Compound  Space group  Case  Theory  Remark  Result  experiment
palladium(IV) oxide  P-3m1  -  r²SCAN+rVV10  -  m$_{h}$* (harmonic average over directions) 3.156 m_e  -
CsLiCdS$_{2}$  I-4m2  -  PET-OMat-S (machine-learned potential)  -  compression modulus 24 GPa  -
TaW$_{3}$C$_{2}$N$_{2}$  P3m1  -  rev-vdW-DF2  -  D(E) averaged from about 0.2 eV below to about 0.2 eV above E$_{F}$ 0.311 states/eV per atom  -
ordered ZnSn$_{0.5}$Ge$_{0.5}$N$_{2}$  Pc  -  hybrid DFT (HSE06)  -  mean atomic volume 12.4 A^3/atom  -
WMnFeAl  F-43m  -  SevenNet-0 (machine-learned potential)  without LO-TO splitting  ω$_{max}$(Γ) 338 cm⁻¹  -
dolomite (CaMgC$_{2}$O$_{6}$)  -  +1.5% uniaxial strain along [0001]  DFT (LDA)  -  strain energy 0.606 meV per atom; uniaxial stress (tension positive) 1.262 GPa  -
Y$_{4}$Sb$_{2}$S$_{3}$  P-3m1  on the lattice of Bi4Sb2S3  HSE06+D3(BJ)  doubtful: the gap is so narrow that the bands may be crossed or inverted  calculated minimum direct band gap 1.195 eV  -
W$_{2}$GaC  P6$_{3}$/mmc  -  optB88-vdW  -  mean atomic volume 13.6 A^3/atom  -
Ti$_{2}$AlC  R-3m  -1% biaxial strain in the (11-20) plane  DFT (r2SCAN)  without LO-TO splitting  ω$_{max}$(Γ) 668 cm⁻¹  -
FeLa$_{2}$TiO$_{6}$  P2$_{1}$/c  -  hybrid DFT (HSE06)  -  largest local magnetic moment (spin contribution) 3.563 Bohr magnetons  -
TaNO  C2/m  -2.4% biaxial strain in the (001) plane, other dimensions held  DFT (r2SCAN)  -  average nearest-neighbour interatomic distance 1.917 Å; shortest Ta nearest-neighbour distance 1.886 Å; distance from Ta to its farthest first-shell neighbor 2.255 Å  -
Tm$_{2}$In  P6$_{3}$/mmc  at 3 GPa  PET-OMat-S (machine-learned potential)  -  mean atomic volume 25.8 A^3/atom  Tm2In (P63/mmc) at ambient pressure: volume = 26.58 Å³/atom (diffraction)